Within PBE, HfZrO4 (P21/m) is found to have a cell volume per atom of 11.4 Å³/atom.
Ni2GeSi (Pmc21) ([100] axis strained uniaxially by -3.6%) was studied in PBEsol, where its density of states at the Fermi energy equals 0.312 states/eV per atom, its energy difference ΔE with respect to the unstrained lattice equals 3.322 meV/atom and its tension-positive uniaxial stress equals -2.072 GPa.
Zr3GeO8 (I-42m) ((001)-plane biaxial strain: -0.8%) was studied in rigid-ion Morse (force field), where its energy difference ΔE with respect to the unstrained lattice equals 2.804 meV/atom and its average in-plane stress (tensile positive) equals -5.151 GPa.
Ga5InP4As2 (Cm) was studied in GFN1-xTB (tight binding), where its minimum optical phonon frequency ω_min at the Γ point (imaginary modes negative) equals 42.67 cm⁻¹.
Within PET-OMat-S (machine-learned potential), LiAlSn2P4 (I-4) (at 3 GPa) is found to have a cell volume per atom of 22.2 Å³/atom.
Within PBE+D3(BJ), β-GaSe (P63/mmc) (-2.4% biaxial strain in the (0001) plane) is found to have a cell volume per atom of 23.8 Å³/atom. When unstrained GaSe (P63/mmc) is measured, the volume is 24.24 Å³/atom (diffraction).
Within SCAN, MoCrO4 (Cmmm) is found to have a total magnetic moment per atom of 0.00 μB/atom.
InBPSb (R3m) was studied in PBE+D3(BJ), where its calculated band-gap energy equals 0.57 eV.